Calculated properties

1. cubic CaF2: r2SCAN meta-GGA lattice parameter a 5.439 Å [measured: a = 5.464 Å (cubic)]
2. filled skutterudite CeRu4Sb12: optB86b-vdW lattice parameter a 9.322 Å [measured: a = 9.266 Å (X-ray diffraction)]